1. NiAs-type AlAs, (0001)-plane biaxial strain: -1.2%: DFT-PBEsol lowest Γ-point phonon frequency excluding acoustic modes (imaginary reported as negative) 152.2 cm-1
2. Zr2TiMoN4 (space group #139): DFT-PBEsol density ρ 7.390 g/cm³, mean nearest-neighbor separation 2.174 Å, cell length a 4.422 Å, length of lattice vector c 8.786 Å, avg. NN distance at the Mo site (6 neighbors) 2.228 Å
3. In3GaBNP4 (space group #8): DFT-PBEsol cell volume per atom 18.9 A^3/atom
4. ZrAg2In (space group #99): DFT (LDA) DOS within ~0.2 eV of EF 0.611 states/eV per atom, Fermi velocity averaged over the Fermi surface 4.516 10⁵ m/s
5. HfMoS3Te (space group #156), at 4 GPa: DFT-r2SCAN DOS within ~0.2 eV of EF 0.583 states/eV per atom
6. LaSb2O4I (space group #123): SevenNet-0 (machine-learned potential) B0 51 GPa
7. ordered Cr4Al0.5In0.5 (space group #2): DFT-HSE06 (remark: not the ground state; doubtful) DOS within ~0.4 eV of EF 0.424 states/eV per atom, Voigt–Reuss–Hill shear modulus 133.9 GPa, Young's modulus E in the Hill approximation 334.9 GPa, maximum phonon frequency at Γ (simulation cell) 380.2 cm-1, polycrystalline Poisson's ratio ν (Hill average) 0.251, longitudinal sound speed in the polycrystalline material 7.301 km/s
8. In4NPAs2 (space group #115): PBE0-1/3 (remark: doubtful: the run may have ended in a false, metastable or unconverged electronic or spin state) theoretical electronic band gap 0.65 eV
9. TiSi3C4 (space group P3m1), +2.4% uniaxial strain along [1-100], other dimensions held: GAM theoretical Eg^dir 1.493 eV
10. ScTaN2O (space group #26): r2SCAN+D3(BJ)-ATM (remark: doubtful: it includes the strain energy of another functional's geometry) E_f -2.09 eV/atom
11. ordered Mg0.5Zn0.5Sc2O4 (space group #160): DFT-PBEsol low-frequency dielectric constant 14.8
12. ScAuO2 (space group #194), (0001)-plane biaxial strain: -1%: LAK hole eff. mass (directional harmonic avg.) 0.598 m_e
13. In6AlAs6Sb (space group #160): vdW-DF3-opt2 theoretical electronic band gap 0.00 eV
14. Cd5HgS2Te4 (space group #156): PET-OMat-S (machine-learned potential) Voigt–Reuss–Hill shear modulus 13.49 GPa, Young's modulus E in the Hill approximation 36.18 GPa, elastic stiffness c11 56.11 GPa, elastic stiffness c12 30.51 GPa, elastic stiffness c13 26.09 GPa, elastic stiffness c33 64.17 GPa
15. In4AlAs5 (space group R3m): DFT-PBEsol cell volume per atom 27.1 A^3/atom
16. ordered Hf1.5Ti0.5Rh (space group #99): DFT-HSE06 cell volume per atom 17.8 A^3/atom
17. In2NP (space group #26): WC cell volume per atom 20.3 A^3/atom
18. ZrCu2Ga (space group #225), -2.25% [111] uniaxial strain: DFT-HSE06 cell volume per atom 14.8 A^3/atom
19. ferroelectric LiTaO3, at 15 GPa: DFT-HSE06 theoretical Eg^dir 5.842 eV [observed: LiTaO3 (R3c) at ambient pressure: smallest direct gap = 4.9 eV (298 K)]
20. ordered Sc0.75Al0.25N (space group #221), -1.5% [001] uniaxial strain: DFT-r2SCAN E(ε) − E(0) 3.053 meV atom⁻¹, axial stress under uniaxial loading (tensile positive) -5.878 GPa
21. B3N2P (space group C222), at 3 GPa: DFT-r2SCAN lowest Γ-point phonon frequency excluding acoustic modes (imaginary reported as negative) 373.4 cm-1, Tr(κL)/3 at 300 K 95.33 W m⁻¹ K⁻¹, isotropic average of the lattice thermal conductivity tensor at 300 K in the absence of isotopic disorder 101.5 W m⁻¹ K⁻¹
22. TiWCrC3 (space group P3m1), on the lattice of TiWTaC3: DFT-PBEsol DOS within ~0.2 eV of EF 0.431 states/eV per atom, spin polarisation near the Fermi level 16.00 %, maximum local spin moment 1.820 μB
23. S (space group Cmme): HSE06+D3 cell volume per atom 26.2 A^3/atom [observed: S (Fddd): volume = 25.76 Å³/atom (298 K, diffraction)]
24. Y2CN2O2 (space group P-3m1): B3LYP theoretical electronic band gap 5.55 eV